{"compound": "cubic ScPtPdIn", "space_group": "F-43m, No. 216", "system": "-2.4% biaxial strain parallel to (111)", "method": "MACE-MPA-0 (machine-learned potential)", "E(ε) − E(0) [meV atom⁻¹]": 15.98, "mean in-plane stress (negative in compression) [GPa]": -6.147}
{"compound": "cubic Ti3TaN", "space_group": "Pm-3m, No. 221", "method": "N12", "theoretical band-gap energy [eV]": 0.0}
{"compound": "cubic ScN", "system": "+4.5% axial strain in the [111] direction", "experimental value": "unstrained ScN (Fm-3m): volume 10.94 Å³/atom (diffraction)", "method": "SCAN", "cell volume per atom [Å^3/atom]": 12}
{"compound": "tetragonal Ag2ZnGeTe4", "space_group": "I-42m, No. 121", "method": "PET-OMat-S (machine-learned potential)", "shear modulus (VRH average) [GPa]": 15.38, "VRH-averaged elastic modulus E [GPa]": 40.83, "stiffness matrix element C11 [GPa]": 51.66, "stiffness matrix element C12 [GPa]": 32.12, "stiffness matrix element C13 [GPa]": 33.62, "stiffness matrix element C33 [GPa]": 53.31}
{"compound": "tetragonal Ba3LaC4", "space_group": "I4/mmm, No. 139", "system": "constrained to the Ba3LaO4 lattice", "method": "DFT-PBEsol", "remark": "doubtful: a missing or small moment may come from starting with too little spin, or none", "average DOS within approximately ±0.2 eV of the Fermi level [states/eV per atom]": 0.885}
{"compound": "trigonal Li5Cd4", "space_group": "P-3m1, No. 164", "method": "DFT-HSE06", "remark": "doubtful: it includes the strain energy of another functional's geometry", "ΔH_f [eV per atom]": -0.2}
{"compound": "orthorhombic AgSbS2", "space_group": "Pnma, No. 62", "experimental value": "AgSbS2 (C2/c): volume 23.17 Å³/atom (diffraction)", "method": "rVV10", "cell volume per atom [Å^3/atom]": 25}
{"compound": "Ta2NbGa2", "space_group": "P4/mbm", "method": "DFT-r2SCAN", "remark": "without LO-TO splitting", "highest Γ-point phonon frequency [1/cm]": 306}
{"compound": "tetragonal Zr2CP", "space_group": "P4/mmm, No. 123", "method": "DFT-r2SCAN", "crystal density [g/cm³]": 5.889, "average distance from each atom to its closest neighbor [Å]": 2.509, "mean interatomic distance between carbon and its 6 nearest neighbouring atoms [Å]": 2.514, "mean interatomic distance between phosphorus and its 6 nearest neighbouring atoms [Å]": 2.514}
{"compound": "Ba2Ir2CoRhB4", "space_group": "C222", "method": "r2SCAN+rVV10", "theoretical band-gap energy [eV]": 0.0}
{"compound": "hexagonal SrPdZn", "space_group": "P-6m2, No. 187", "method": "HSEsol", "theoretical band-gap energy [eV]": 0.0}
{"compound": "YTl2BiSe2S2", "space_group": "P2/m", "method": "DFT-HSE06", "theoretical band-gap energy [eV]": 1.2}